[r2SCAN] UPtAs in Cc, #9 (remark: the magnetic order is undecided): maximum local magnetic moment = 2.48 Bohr magnetons, magnetization = 0.51 T, absolute spin polarisation at the Fermi level = 64 %, magnetic energy difference ΔE = E_other − EFM (lowest-energy other order) = 0.0 meV per magnetic atom
[r2SCAN+U] V2BO4 in Fd-3m, #227: maximum local magnetic moment = 1.69 Bohr magnetons, magnetization = 0.00 T, absolute spin polarisation at the Fermi level = 0.0 %, magnetic energy difference ΔE = E_other − EFM (lowest-energy other order) = -335 meV per magnetic atom
[r2SCAN+rVV10] AgFeCl6 in P-1, #2: maximum local magnetic moment = 3.96 Bohr magnetons, magnetization = 0.00 T, magnetic energy difference ΔE = E_other − EFM (lowest-energy other order) = -14 meV per magnetic atom
[PBE] LuScAs in P4/nmm, #129: maximum local magnetic moment = 0.20 Bohr magnetons, magnetization = 0.05 T, absolute spin polarisation at the Fermi level = 11 %, magnetic energy difference ΔE = E_other − EFM (lowest-energy other order) = 1 meV per magnetic atom
[r2SCAN] Rb3NaRu2O8 in P-3m1, #164: maximum local magnetic moment = 0.78 Bohr magnetons, magnetization = 0.00 T, magnetic energy difference ΔE = E_other − EFM (lowest-energy other order) = -5 meV per magnetic atom
[r2SCAN+rVV10] Ba2CuPdO4 in Pmma: maximum local magnetic moment = 0.57 Bohr magnetons, magnetization = 0.00 T, magnetic energy difference ΔE = E_other − EFM (lowest-energy other order) = -6 meV per magnetic atom
[r2SCAN+U+rVV10] LiFePO4 in Cmcm: maximum local magnetic moment = 3.45 Bohr magnetons, magnetization = 0.00 T, magnetic energy difference ΔE = E_other − EFM (lowest-energy other order) = -5 meV per magnetic atom; vs lab value: LiFePO4 (olivine, Pnma): ordered moment = 3.93 μB (single crystal, for Fe, 10 K, single-crystal neutron diffraction); LiFePO4 (orthorhombic olivine, Pnma): saturation moment per atom = 0.6286 μB (single crystal, in a saturating field, 5 K, pulsed-field magnetization)
[r2SCAN] Y3Rh in Pnma, #62: maximum local magnetic moment = 0.05 Bohr magnetons, magnetization = 0.06 T, absolute spin polarisation at the Fermi level = 5 %, magnetic energy difference ΔE = E_other − EFM (lowest-energy other order) = 8 meV per magnetic atom
[r2SCAN+rVV10] FePS4 in I222, #23: maximum local magnetic moment = 3.62 Bohr magnetons, magnetization = 0.00 T, magnetic energy difference ΔE = E_other − EFM (lowest-energy other order) = -40.2 meV per magnetic atom
[r2SCAN+U] ferric arsenate (FeAsO4) in P2_1/c, #14: maximum local magnetic moment = 3.99 Bohr magnetons, magnetization = 0.00 T, magnetic energy difference ΔE = E_other − EFM (lowest-energy other order) = -70 meV per magnetic atom
[PBE] KCuMnS3 in Cmcm, #63: maximum local magnetic moment = 2.97 Bohr magnetons, magnetization = 0.00 T, absolute spin polarisation at the Fermi level = 0.0 %, magnetic energy difference ΔE = E_other − EFM (lowest-energy other order) = -7 meV per magnetic atom
[r2SCAN] Nb7O12 in R-3, #148: maximum local magnetic moment = 0.05 Bohr magnetons, magnetization = 0.05 T, absolute spin polarisation at the Fermi level = 10 %
[r2SCAN+U] Li5Ni8Al5O18 in C2/m, #12: maximum local magnetic moment = 1.65 Bohr magnetons, magnetization = 0.00 T, magnetic energy difference ΔE = E_other − EFM (lowest-energy other order) = -114 meV per magnetic atom
[r2SCAN] gadolinium oxytelluride (Gd2O2Te) in P-3m1, #164: maximum local magnetic moment = 6.86 Bohr magnetons, magnetization = 0.00 T, magnetic energy difference ΔE = E_other − EFM (lowest-energy other order) = -5 meV per magnetic atom
[r2SCAN] ZrFeSb in Pnma, #62: maximum local magnetic moment = 2.21 Bohr magnetons, magnetization = 0.00 T, absolute spin polarisation at the Fermi level = 0.0 %, magnetic energy difference ΔE = E_other − EFM (lowest-energy other order) = -92 meV per magnetic atom
[r2SCAN+U] CdCrF4 in P2_1/c, #14 (remark: the magnetic order is undecided): maximum local magnetic moment = 3.10 Bohr magnetons, magnetization = 0.55 T, magnetic energy difference ΔE = E_other − EFM (lowest-energy other order) = 1 meV per magnetic atom